First-principles data

Within r2SCAN meta-GGA, La2CuGaO6 (R-3) is found to have a B0 of 178 GPa.
Within DFT (PBEsol), the orthorhombic YPd2Si(110) surface (Pnma) is found to have a vacuum work function of 4.07 eV.
tetragonal LiIn2AlSb2Te2 (P-421m) was studied in r2SCAN+rVV10, where its formation enthalpy equals -0.49 eV atom⁻¹.
Within r2SCAN meta-GGA, the tetragonal Zr2Te(001) surface (P4/nmm) is found to have a vacuum work function of 4.01 eV.
Within r2SCAN meta-GGA, tetragonal CoOs2Au2Al4 (I4/mmm) is found to have a mass density of 12.38 g/cm3, an E_compound − E_competing phases of 1 meV per atom, a crystal binding energy relative to isolated atoms of 5.12 eV atom⁻¹ and a DOS(EF) of 0.28 per eV per atom.
Within r2SCAN meta-GGA, orthorhombic Y5Ge4 (Cmce) is found to have a formation enthalpy of -0.99 eV atom⁻¹.
Ca4TiGe3O12 (R-3) was studied in r2SCAN meta-GGA, where its volume per atom equals 11.7 Å^3/atom.
hexagonal Hf3Ti2C (P63/mmc) was studied in DFT (PBEsol), where its mass density equals 10.38 g/cm3, its E_compound − E_competing phases equals 79 meV per atom and its DOS(EF) equals 1.20 per eV per atom.
Within r2SCAN meta-GGA, monoclinic LiMgScNb6O11 (P21/m) is found to have a B0 of 172 GPa.
Within r2SCAN+rVV10, tetragonal Mg4AsTe2I (I-42m) is found to have a net magnetization of 0.00 μ_B/atom.
Within r2SCAN+rVV10, cubic Zn3Sn2Ge5P6 (I-43m) is found to have a computed energy gap of 0.97 eV.
Within r2SCAN meta-GGA, NiAs-type TiSb (P63/mmc) (NM calculation) is found to have a computed energy gap of 0.00 eV.
NaBC7 (Pm) was studied in r2SCAN meta-GGA, where its volume per atom equals 11.2 Å^3/atom.
Within r2SCAN meta-GGA, cubic Ru2ZrAl (Fm-3m) is found to have a mass density of 8.69 g/cm3, a crystal binding energy relative to isolated atoms of 6.21 eV atom⁻¹ and a DOS(EF) of 0.822 per eV per atom.
Within r2SCAN+rVV10, orthorhombic CdS2 (Pbca) is found to have a mass density of 4.61 g/cm3, an E_compound − E_competing phases of 39 meV per atom and a crystal binding energy relative to isolated atoms of 2.98 eV atom⁻¹.
hexagonal In2V3Cl8 (P63/mmc) was studied in HSE06 hybrid DFT, where its computed Eg^dir equals 2.66 eV.
La2Nb2O7Br2 (P42/m) was studied in r2SCAN meta-GGA, where its formation enthalpy equals -3.05 eV atom⁻¹.
Within r2SCAN meta-GGA, hexagonal Hf2TaW3 (P63/mmc) is found to have an elastic shear modulus of 75 GPa and a Young's modulus of 202 GPa.
Within r2SCAN+rVV10, the rhombohedral K3Pd8Hg(01-12) surface (R3m) is found to have a surface energy σ of 1.09 J/m^2.
Within r2SCAN meta-GGA, trigonal Zr8Pb3C7 (P-3m1) is found to have a formation enthalpy of -0.82 eV atom⁻¹.
Within r2SCAN meta-GGA, trigonal Tl2Ga4O9 (P3c1) is found to have a formation enthalpy of -1.58 eV atom⁻¹.
the trigonal Ni3Cu2Al4Ge2(0001) surface (P-3m1) (NM calculation) was studied in r2SCAN meta-GGA, where its vacuum work function equals 5.15 eV.
Within r2SCAN, against HSE06's band edges, a H interstitial in tetragonal Li4Be3ZnSb4 (I-42m) is found to have a donor ionization energy of 1.18 eV, a defect acceptor level above the valence band edge of 0.18 eV, a deepest defect level measured from the nearest band edge of 0.18 eV and a defect formation energy of interstitial hydrogen in the +1 charge state for EF at the top of the valence band of 1.81 eV.
Within r2SCAN meta-GGA, the tetragonal Ru2NbGe(112) surface (I4/mmm) is found to have a vacuum work function of 4.31 eV.
rhombohedral Ti25N26 (R-3m) was studied in r2SCAN meta-GGA, where its formation enthalpy equals -1.88 eV atom⁻¹.
alpha-GaPO4 was studied in HSEsol, where its volume per atom equals 12.8 Å^3/atom. As measured, it has a volume of 12.60 Å³/atom (173 K, diffraction).
the orthorhombic Ba3Pt7Au8(131) surface (Cmmm) was studied in r2SCAN meta-GGA, where its surface energy σ equals 1.21 J/m^2.
Ge4Se3S (R-3m) was studied in HSE06 hybrid DFT, where its computed Eg^dir equals 0.35 eV and its computed band gap including spin-orbit coupling equals 0.33 eV. As measured, GeS0.25Se0.75 (alloy, Pnma) has a band gap of 1.27 eV (nanostructure, diffuse reflectance).
Within r2SCAN meta-GGA, the rhombohedral Rh5Ge3(11-20) surface (R-3m) is found to have a surface energy σ of 1.69 J/m^2.
the tetragonal Y5Ru2Rh2(001) surface (I4/mmm) was studied in r2SCAN meta-GGA, where its r2SCAN energy change on adsorption of H2 without dissociation equals -0.12 eV.
Rh4GaGeAs2 (Pm) was studied in r2SCAN+rVV10, where its computed energy gap equals 0.00 eV.
the hexagonal KTaTe2(10-11) surface (P63/mmc) was studied in r2SCAN+rVV10, where its surface energy σ equals 0.46 J/m^2.